At the r2SCAN meta-GGA level, BiAg4 [Ccce] shows a volume per atom of 21.4 Å3/atom.

Experimentally, unstrained Ni3B (Pnma) has a volume of 9.48 Å³/atom (293 K, diffraction). According to r2SCAN meta-GGA, Ni3B [Pnma] (-1.2% uniaxial strain along [010]) has a volume per atom of 9.1 Å3/atom.

Experimentally, CuSe (P63/mmc) has a volume of 19.31 Å³/atom (diffraction). According to PBE+D3, CuSe [P4/nmm] has a volume per atom of 18.2 Å3/atom.

At the DFT (PBEsol) level, Zr4CAs4 [I4/mmm] (pressure: 3 GPa) shows a volume per atom of 24.8 Å3/atom.

In experiments on PbAgLi2 (F-43m), the volume is 18.61 Å³/atom (diffraction). At the PET-MAD-S 1.6 (machine-learned potential) level, PbAgLi2 [F-43m] shows a volume per atom of 18.9 Å3/atom.

At the PBE+U level, double perovskite IrMnLa2O6 shows a volume per atom of 13.2 Å3/atom.

According to MACE-MPA-0 (machine-learned potential), Al3B4N6P [Imm2] (+1% biaxial strain in the (100) plane) has a volume per atom of 8.7 Å3/atom.

At the rev-vdW-DF2 level, ZrWSeTe3 [P3m1] (uniaxial [1-100] strain of -1.5%) shows a volume per atom of 26.4 Å3/atom.

According to EAM (force field), Ni3PtFe [I4mm] (ε_biax = +1% in the (001) plane) has a volume per atom of 11.5 Å3/atom.

According to DFT (PBE), ZrVC2 [P4/mmm] has a volume per atom of 11.1 Å3/atom.

At the RPBE level, Fe2Co3Pd3 [P-4m2] shows a volume per atom of 13.3 Å3/atom.

According to PBE+D3(BJ), Mo2W2S7Te [P3m1] has a volume per atom of 18.1 Å3/atom.